DFT results

formula  space group  system  functional  remark  result  experiment
Nb4WCr  P4/mmm  -  HSE  -  N(E) within ~0.2 eV of EF 0.809 states/eV per atom  -
Zn2Ni5FeC2  I4/mmm, no. 139  -  GGA-PBEsol  -  compression modulus 227 GPa  -
Ti2ZrSe6  R-3, no. 148  (0001)-plane biaxial strain: +3%  GFN1-xTB (tight binding)  doubtful: it relaxed to a cell whose proportions differ from the given one's by over 8%  N(E) within ~0.2 eV of EF 1.912 states/eV per atom; energy relative to the unstrained structure 12.03 meV per atom; mean in-plane stress σ∥ (positive = tensile) 2.718 GPa  -
ZnCd2Te3  P3m1, no. 156  (0001)-plane biaxial strain: -0.5%  HSE  -  wavenumber of the lowest-lying optical phonon at the Brillouin zone centre (negative if imaginary) 29.03 cm-1  -
AlGaYAs3  C222_1, no. 20  -  r²SCAN  -  reciprocal of the direction-averaged inverse hole effective mass 1.159 m0  -
AlAg4  Cmmm, no. 65  -  PET-OMat-S (machine-learned potential)  without LO-TO splitting  highest optical phonon frequency at Γ 266 cm-1  -
Ga5As3Se3  Pmm2, no. 25  with the lattice vectors of Ga5P3Se3  r²SCAN  -  average nearest-neighbor distance ⟨dNN⟩ 2.375 angstrom; average nearest-neighbor distance at the 4-coordinate As site 2.398 angstrom  -
LiNaRbP  R3m, no. 160  with the lattice vectors of RbNaLiAs  HSE  -  calculated Eg (direct) 0.667 eV  -
CsLiGeF6  P312  -  r²SCAN  -  wavenumber of the lowest-lying optical phonon at the Brillouin zone centre (negative if imaginary) 50.40 cm-1; ⟨ε∞⟩ 1.931; long-wavelength refractive index n∞ averaged over polarisation directions 1.390; linear birefringence (e-ray index minus o-ray index) 0.011  -
NiTiGe  P-6m2, no. 187  -  r²SCAN+rVV10  -  calculated band gap 0.00 eV  -
Heusler TiCo2Al  Fm-3m  +2% uniaxial strain along [110], other dimensions held  r²SCAN  -  N(E) within ~0.2 eV of EF 0.298 states/eV per atom; ⟨vF⟩ 4.501 10⁵ m/s; spin polarization near the Fermi level 97.72 %; highest spin moment of any atom 0.842 Bohr magnetons; energy relative to the unstrained structure 5.291 meV per atom; uniaxial stress (+ tensile, − compressive) 6.721 GPa  unstrained TiCo2Al (Fm-3m): ordered moment = 0.35 μB (for Co)
L10 PtFe  P4/mmm, no. 123  under 3 GPa  r²SCAN  -  N(E) within ~0.2 eV of EF 0.601 states/eV per atom; ⟨vF⟩ 5.497 10⁵ m/s; spin polarization near the Fermi level -55.33 %; highest spin moment of any atom 3.279 Bohr magnetons  PtFe (P4/mmm): ordered moment = 2.8 μB (for Fe, by neutron diffraction, on a bulk sample)
ordered ZnS0.25Se0.25Te0.5  Pmm2, no. 25  -  GGA-PBEsol  without LO-TO splitting  highest optical phonon frequency at Γ 206 cm-1  -
ordered NbW0.5Mo0.5  P4/mmm, no. 123  -  WC  -  N(E) within ~0.4 eV of EF 0.703 states/eV per atom  -
ZnLiAs  F-43m, no. 216  with the lattice vectors of LiZnP  PET-OMat-S+D3(BJ) (machine-learned potential)  -  aggregate compressional wave velocity VP 5.877 km s⁻¹; polycrystalline transverse sound velocity 3.365 km s⁻¹; θD from the mean sound velocity 451.9 K  -
GaNaFr2Cl3F3  Fmm2, no. 42  -  N12  doubtful: it includes the strain energy of another functional's geometry  energy of mixing ΔE_mix (reference states: Fr2NaGaF6 and Fr2NaGaCl6, both in space group Fm-3m) 44.10 meV per atom  -